{"compound": "TiCoSi", "space_group": "P-62m", "system": "-1.5% (0001) biaxial strain", "method": "DFT-PBE", "calculated band gap [eV]": 0.00}
{"compound": "CsKO", "space_group": "F-43m", "method": "MACE-MPA-0 (machine-learned potential)", "volume [Å³ per atom]": 27.2}
{"compound": "Ni6CSi2", "space_group": "P-62m", "method": "PW91", "density of states within about 0.2 eV of the Fermi level [states/eV per atom]": 0.313}
{"compound": "Sr2CaTi2O7", "space_group": "I4mm", "system": "+1.5% uniaxial strain along [001]", "method": "DFT-PBE", "hole mass (harmonic mean over directions) [m_e]": 1.372, "energy relative to the unstrained cell [meV/atom]": 1.698, "uniaxial stress, positive in tension [GPa]": 2.946}
{"compound": "HfZr3O8", "space_group": "Pmm2", "system": "+1% (010) biaxial strain", "method": "DFT-PBE", "energy relative to the unstrained cell [meV/atom]": 1.638, "mean in-plane stress, positive in tension [GPa]": 2.225}
{"compound": "zinc(II) chloride", "space_group": "R-3m", "system": "using the MnCl2 cell parameters", "method": "LDA+U", "mean electron mass [electron masses]": 0.35}
{"compound": "TiGeO4", "space_group": "P-4m2", "method": "mBJ", "calculated band gap [eV]": 3.69}
{"compound": "B4N3P", "space_group": "C2/m", "method": "rVV10", "energy of formation [eV per atom]": -0.65}
{"compound": "scandium(III) nitride", "space_group": "Fm-3m", "system": "-1% [111] uniaxial strain", "method": "rSCAN", "calculated band gap [eV]": 0.15, "observed": "unstrained ScN (Fm-3m): band gap = 0.9 eV"}
{"compound": "Zr4Co7Ge6", "space_group": "Im-3m", "system": "-0.5% uniaxial strain along [110]", "method": "DFT-PBE", "density [g/cm³]": 8.250, "mean distance to the nearest neighbour [Å]": 2.514, "shortest distance from Co to its first shell of neighbours [Å]": 2.423, "longest distance from Co to its first shell of neighbours [Å]": 2.518, "mean transverse strain [%]": 0.120}
{"compound": "Hg2ZnTe3", "space_group": "C2", "system": "+2% (001) biaxial strain", "method": "GLLB-SC", "calculated band gap [eV]": 1.31}
{"compound": "ScAlN2", "space_group": "R-3m", "method": "DFT-PBEsol", "volume [Å³ per atom]": 9.7}
{"compound": "rhombohedral bismuth iron oxide", "space_group": "R3c", "system": "+3% (0001) biaxial strain", "method": "CHGNet 0.3.0 (machine-learned potential)", "energy relative to the unstrained cell [meV/atom]": 12.60, "mean in-plane stress, positive in tension [GPa]": 5.293}
{"compound": "ZrWS2", "space_group": "Pmm2", "system": "-1% [010] uniaxial strain", "method": "DFT-PBE", "density of states within about 0.2 eV of the Fermi level [states/eV per atom]": 0.530, "mean Fermi velocity [10⁵ m/s]": 4.690, "uniaxial stress, positive in tension [GPa]": -2.383}
{"compound": "TiSiC2", "space_group": "Cm", "method": "HSE06+D3(BJ)", "calculated smallest direct gap [eV]": 1.700}
{"compound": "CaLa2TiO6", "space_group": "R-3", "method": "hybrid DFT (HSE06)", "calculated smallest direct gap [eV]": 4.939}
{"compound": "Ba3B2N4", "space_group": "P212121", "method": "DFT-PBEsol", "volume [Å³ per atom]": 18.7, "observed": "volume = 19.25 Å³/atom (diffraction)"}
{"compound": "BiSbSe3", "system": "sheet", "method": "DFT-PBEsol", "remark": "doubtful", "ionization potential [eV]": 5.68}
{"compound": "ZrMoO5", "space_group": "Pm", "system": "-1% (010) biaxial strain", "method": "DFT-PBE", "lattice constant a [Å]": 3.935, "lattice constant b [Å]": 3.802, "lattice constant c [Å]": 6.526, "density [g/cm³]": 4.594, "mean distance to the nearest neighbour [Å]": 1.889, "shortest distance from Mo to its first shell of neighbours [Å]": 1.768}
{"compound": "BaZnF2Cl2", "space_group": "R-3m", "method": "DFT-PBEsol", "density [g/cm³]": 3.743, "mean distance to the nearest neighbour [Å]": 2.300, "lattice constant a [Å]": 5.154, "lattice constant c [Å]": 18.03, "mean distance from the Zn site to its 2 nearest neighbours [Å]": 2.128}
{"compound": "SrZrNi4P4", "space_group": "C2/m", "system": "at 6 GPa", "method": "DFT-PBEsol", "lattice constant a [Å]": 9.979, "lattice constant b [Å]": 3.763, "lattice constant c [Å]": 7.578, "density [g/cm³]": 6.772, "mean distance to the nearest neighbour [Å]": 2.325, "shortest distance from Ni to its first shell of neighbours [Å]": 2.174}
{"compound": "Ga2TeSe", "system": "sheet", "method": "PBE+D3(BJ)", "remark": "doubtful", "electron affinity [eV]": 3.82}
{"compound": "tin(II) bromide iodide", "space_group": "P4/nmm", "method": "PET-OMat-S (machine-learned potential)", "volume [Å³ per atom]": 36.8}
{"compound": "AlBN2", "space_group": "P3m1", "system": "-2% (0001) biaxial strain", "method": "DFT-PBEsol", "volume [Å³ per atom]": 7.9}
{"compound": "HfZr2CN2", "space_group": "C2", "system": "56% unlike-species pairs, C2 ordering", "method": "DFT-PBE", "density of states within about 0.4 eV of the Fermi level [states/eV per atom]": 0.270, "energy relative to the Imm2 order [meV/atom]": -1.322}
{"compound": "La4O3S3", "space_group": "P2/m", "system": "at p = 6 GPa", "method": "DFT-PBEsol", "longest distance from S to its first shell of neighbours [Å]": 2.960, "change in volume [%]": -6.864}
{"compound": "rutile vanadium(IV) oxide", "space_group": "P42/mnm", "method": "AM05", "density of states within about 0.2 eV of the Fermi level [states/eV per atom]": 0.526, "spin polarisation near the Fermi level [%]": 78.46, "largest spin moment on one atom [μB]": 1.006}
{"compound": "Ge5STe4", "space_group": "Cm", "method": "DFT (LDA)", "hole mass (harmonic mean over directions) [m_e]": 0.337}
{"compound": "Pt4GeSi3", "space_group": "Pm", "system": "+1.2% [100] uniaxial strain", "method": "DFT-PBEsol", "longest distance from Ge to its first shell of neighbours [Å]": 2.918, "mean transverse strain [%]": -0.403}
{"compound": "Zn3SSeTe", "space_group": "P3m1", "method": "DFT-PBE", "lowest optical phonon at the zone centre (negative if imaginary) [cm⁻¹]": 38.73}
{"compound": "Zr2SnSiO8", "space_group": "I-4m2", "system": "-1% (001) biaxial strain", "method": "DFT-PBE", "lattice constant a [Å]": 6.735, "lattice constant c [Å]": 6.484, "density [g/cm³]": 5.163, "mean distance to the nearest neighbour [Å]": 1.850, "shortest distance from Sn to its first shell of neighbours [Å]": 1.929, "longest distance from Sn to its first shell of neighbours [Å]": 1.929}
{"compound": "Mn2PdZn", "space_group": "P4/mmm", "method": "DFT-PBE", "remark": "not the ground state", "bulk modulus [GPa]": 106}